rVV10 predicts that rhombohedral SrBi2O4 in R-3m (under uniaxial strain of +3% in the [11-20] direction) has a calculated bandgap of 2.1 eV.

HSE gives LaMn2Ge2N in Cmmm (+1% biaxial strain in the (001) plane) a calculated bandgap of 0.0 eV.

HISS gives Cu2Al2SeSTe2 in C2 a calculated bandgap of 2.3 eV.

evGW0@r2SCAN gives tetragonal KTaN2 in I-42d a calculated bandgap of 3.8 eV. In experiments on KTaN2 (Pbca), the band gap is 2.5 eV (powder, diffuse reflectance).

r2SCAN-L predicts that tetragonal ZrIn2Ga in I4/mmm has a calculated bandgap of 0.0 eV.

r²SCAN predicts that tetragonal Sr2MnO2Cl2 in I4/mmm (under uniaxial strain of -1.6% in the [001] direction) has a calculated bandgap of 0.2 eV.

optB86b-vdW gives ScZrCu6 in P4/mmm a calculated bandgap of 0.0 eV.

BLYP predicts that monoclinic BaZrAsPO8 in Cm (-1.6% (001) biaxial strain) has a calculated bandgap of 4.1 eV.

r²SCAN predicts that triclinic CaMgTl2BrCl5 in P1 (P = 3 GPa) has a calculated bandgap of 4.1 eV.

evGW0@r2SCAN gives trigonal Cs2NaIrCl6 in P-3m1 a calculated bandgap of 5.2 eV.

HSE predicts that rhombohedral Ba6MgZnS8 in R32 has a calculated bandgap of 3.0 eV.

RS-DDH gives BeO in P42/mnm (+2.4% biaxial strain in the (100) plane) a calculated bandgap of 10.2 eV. In experiments on unstrained BeO (P63mc), the band gap is 10.5 eV.

optB88-vdW predicts that trigonal Ag2TeI6 in P-31m has a calculated bandgap of 0.7 eV.

r²SCAN gives L10 MnPd (under uniaxial strain of -0.75% in the [110] direction) a calculated bandgap of 0.0 eV.

ωB97X gives monoclinic SrAsH in P21/m a calculated bandgap of 5.5 eV.

RS-DDH+SOC gives Al2S2Te in I41md a calculated bandgap of 3.9 eV.

HISS gives tetragonal NiCo2Pt in P4/mmm a calculated bandgap of 0.0 eV.

HSE12 predicts that α-silver aluminate (P = 3 GPa) has a calculated bandgap of 3.4 eV. Measurements on AgAlO2 (3-layer polytype, R-3m) at ambient pressure find a band gap of 3.2 eV (powder, diffuse reflectance).

r2SCAN-L predicts that tetragonal Cd4S3Se in I4/mmm (under uniaxial strain of -1% in the [100] direction) has a calculated bandgap of 0.3 eV.

HISS predicts that monoclinic IrCuAl4 in C2/m has a calculated bandgap of 0.0 eV.

HSEsol gives CaAuO2 in C2/m a calculated bandgap of 2.1 eV.

vdW-DF3-opt2 gives rhombohedral In2Ga2S3Se in R3m a calculated bandgap of 0.7 eV.

HSE predicts that Pb3O4 in Pbam (+0.75% biaxial strain in the (100) plane) has a calculated bandgap of 1.9 eV. Measurements on unstrained Pb3O4 (red lead, P42/mbc) find a band gap of 2.14 eV.

MN12-SX predicts that NiAs-type barium oxide has a calculated bandgap of 3.5 eV. Measurements on BaO (Fm-3m) find a band gap of 4.2 eV (single crystal).